First-principles data

When zinc-blende Si0.5Ge0.5(110) surface (film thickness: 4.0 Å, termination: H) is calculated with PBE, the ionisation energy is 5.02 eV.
When Ir3 Mo1(111) surface (Pm-3m, no. 221) (11.1 Å thick layer) is calculated with PBE, the calculated bandgap energy is 0.00 eV.
When ordered Hf0.5Zr0.5O2(001) surface (P2_1, no. 4) (15.6 Å thick layer) is calculated with PBEsol, the ionisation energy is 4.53 eV.
We ran PET-OMat-S (machine-learned potential) on Mo1 N1 Ti1 (I4_1md, no. 109) and found that its E_f is -0.86 eV atom⁻¹.
We ran PBEsol on B1 Co1(010) surface (Cmcm, no. 63) (7.1 Å thick layer) and found that its nearest-neighbor distance averaged over all atoms is 1.949 Å, its slab thickness d between the centres of the outermost atoms is 5.477 Å and its minimum interatomic distance is 1.852 Å.
We ran SevenNet-0+D3(BJ) (machine-learned potential) on Cd1 Ge1 O6 Si1 Zn1 (R3, no. 146) and found that its arithmetic mean of the Voigt and Reuss shear moduli is 50.87 GPa, its Hill-averaged Young's modulus is 138.1 GPa, its elastic constant C11 is 320.4 GPa, its elastic constant C12 is 150.4 GPa, its elastic constant C13 is 87.54 GPa and its elastic constant C33 is 211.4 GPa.
We ran MACE-MPA-0 (machine-learned potential) on B1 KI and found that its volume is 46.1 A^3/atom. In the lab, it shows a volume of 44.09 Å³/atom (diffraction).
When Te substituting for Se (next to 4 Hg) in HgZn2S2Se (P3m1) (1 in 6) is calculated with AM05, the calculated energy of the lowest unoccupied state relative to the highest occupied state is 0.000 eV.
When Ag1 Mg1(110) surface (Pm-3m, no. 221) (11.4 Å thick layer) is calculated with LDA, the work function φ is 4.27 eV.
We ran r2SCAN on a Pb dopant on an In site in In1 Pd2 Sr2 (C2/c, no. 15) (12.5% Pb-doped) and found that its density of states N(E) averaged over approximately EF ± 0.4 eV is 0.432 states/eV per atom.
When Cd2 Cl1 P3 (C2/c, no. 15) is calculated with PBE0@PBE, the calculated bandgap energy is 2.59 eV. As measured, Cd2 Cl1 P3 (C2/c) has a band gap of 1.87 eV (powder).
We ran SevenNet-0 (machine-learned potential) on ilmenite-type ZnSnO3 (R-3, no. 148) and found that its volume is 11.9 A^3/atom.